We ran HISS on Hf3B2 (P4/mbm, No. 127) and found that its theoretical electronic band gap is 0.00 eV.

When a neutral Nb vacancy in Nb6PtAl (Pm-3) (32-atom cell, from the pure elements) is calculated with r²SCAN, the formation energy E_f is 2.30 eV.

We ran r²SCAN on Y3Ag3Al7Ge (P1, No. 1) (distant dopant pair) (remark: doubtful: the reference from which the result counts may be unsound) and found that its pair interaction energy (negative = attractive) is 0.068 eV.

We ran HISS on a film, in (001) orientation, of MnGaSn (thickness t ≈ 12 Å) (remark: doubtful) and found that its workfunction is 4.80 eV.

We ran SevenNet-l3i5 (machine-learned potential) on Pt substituting for Pd (4-fold site) in Ba2YPd3Sb4 (C222) (1 in 9) and found that its substitution energy is 0.04 eV.

We ran CHGNet 0.3.0 (machine-learned potential) on NaTmS2O8 (010) (P2_1/m, No. 11) (thickness t = 3.4 Å) and found that its E_surf is 0.36 J m-2.

We ran MACE-MPA-0 (machine-learned potential) on Sc3ZrO6 (P2_1/m, No. 11) and found that its bulk modulus is 178 GPa.

We ran WC on NiAs-type AlP (11-20) (P6_3/mmc, No. 194) (thickness t = 5.4 Å) and found that its electronic DOS in a window of about ±0.4 eV centered on the Fermi energy is 0.351 states/eV per atom.

We ran MS-PBEl on GeTiTe3 (R-3) and found that its electronic DOS in a window of about ±0.2 eV centered on the Fermi energy is 0.625 states/eV per atom and its largest on-site spin moment is 0.521 μB.

When YTaN2O (Pnma, No. 62) is calculated with HSE06, the V/N is 12.2 Å^3/atom.

When CdHgZn3Te5 (010) (Cm, No. 8) (thickness t = 4.4 Å) is calculated with PBEsol, the theoretical lowest direct bandgap is 1.990 eV.

We ran PBEsol on Cr6AlP (Pm-3, No. 200) and found that its electronic DOS in a window of about ±0.4 eV centered on the Fermi energy is 0.676 states/eV per atom.

When V6AlFeN2 (Amm2, No. 38) is calculated with AM05, the electronic DOS in a window of about ±0.4 eV centered on the Fermi energy is 0.894 states/eV per atom.

When Sr4In2N (I41/amd) is calculated with r²SCAN, the electronic DOS in a window of about ±0.4 eV centered on the Fermi energy is 0.422 states/eV per atom.

We ran PBEsol on BaSrSn2O4 (Pmm2, No. 25) and found that its formation enthalpy is -2.02 eV atom⁻¹.

When a neutral Ta-on-Ru antisite (next to 2 Ta and 6 Ti) in Ti5TaRu6 (Immm) (24-atom cell, from the pure elements) is calculated with LDA (remark: doubtful: it includes the strain energy of another functional's geometry), the formation energy E_f is 1.10 eV.

We ran PBEsol on Ni2Cu3Al3 (P-62m, No. 189) and found that its lowest zone-center optical phonon frequency (negative if imaginary) is 85.29 1/cm.

We ran r²SCAN on K4PtP2 (R-3m, No. 166) and found that its a is 5.541 Å and its c-axis lattice parameter is 26.60 Å.

When a tin substitutional on gallium (SnGa) in Sr2CuGaO3S (P4/nmm, No. 129) (12.5% Sn substitution) is calculated with HSE06, the theoretical largest Eg near the Fermi energy is 1.321 eV and the theoretical energy of the lowest unoccupied state relative to the highest occupied state is 0.000 eV. Experimentally, undoped Sr2CuGaO3S (P4/nmm) has a band gap of 2.43 eV (powder, diffuse reflectance).

We ran r2SCAN+rVV10 on Y2Sc2AlN5 (110) (C2/m, No. 12) (thickness t = 12.1 Å) and found that its E_surf is 2.45 J m-2.

We ran r2SCAN+D3(BJ)-ATM on Rb2SrSn2Se4 (010) (C2/m, No. 12) (thickness t = 8.4 Å) and found that its conduction band minimum below the vacuum level is 2.63 eV.

When the (10-10) surface of Sc2BiSe (R-3m) (3.4 Å film) is calculated with r²SCAN, the electronic DOS in a window of about ±0.2 eV centered on the Fermi energy is 1.127 states/eV per atom.

We ran r²SCAN on Ta5Ru (110) (P4/mmm, No. 123) (thickness t = 11.3 Å) and found that its nearest-neighbor distance averaged over all atoms is 2.732 Å, its slab thickness between the outermost nuclei is 9.134 Å and its closest atom–atom distance is 2.566 Å.

We ran r2SCAN+rVV10 on Rb2PdH4 (100) (I4/mmm, No. 139) (thickness t = 15.0 Å) and found that its theoretical electronic band gap is 2.73 eV.

We ran HSE06 on the (100) surface of ScB4 (P4/mbm) (13.8 Å film) and found that its electronic DOS in a window of about ±0.2 eV centered on the Fermi energy is 0.142 states/eV per atom.

When Co (0001) (P6/mmm, No. 191) (thickness t = 10.4 Å) is calculated with LDA, the net magnetic moment μ is 1.61 μB/atom.

When a neutral boron interstitial defect (B_i) in Au5Cu3Sn8 (P-3m1, No. 164) (48-atom supercell, referenced to the pure elements) is calculated with PBEsol (remark: doubtful), the formation energy E_f is 2.93 eV.

When a neutral antimony self-interstitial (Sb_i) in GeBiSbTe4 (P2, No. 3) (28-atom host supercell) is calculated with PBEsol, the electronic DOS in a window of about ±0.4 eV centered on the Fermi energy is 0.351 states/eV per atom.

We ran r²SCAN on Sc2O (110) (I4_1/amd, No. 141) (thickness t = 10.8 Å) and found that its workfunction is 3.18 eV.

When HfZr4CN4 (010) (Imm2, No. 44) (thickness t = 4.6 Å) is calculated with PBEsol, the theoretical electronic band gap is 0.00 eV.

When a zinc substitutional on magnesium (ZnMg) in Mg2Hf2Ti (I4/mmm, No. 139) (1/10 substitution) is calculated with r²SCAN, the electronic DOS in a window of about ±0.4 eV centered on the Fermi energy is 0.723 states/eV per atom.

We ran HSE06 on a sulfur substitutional on oxygen (SO) (site 3 of 4) in K6CuSi2O8 (P-1, No. 2) (12.5% S substitution) and found that its theoretical largest Eg near the Fermi energy is 2.926 eV, its theoretical energy of the lowest unoccupied state relative to the highest occupied state is 2.926 eV, its total spin magnetic moment of the cell is 1 μB and its largest on-site spin moment is 0.634 μB.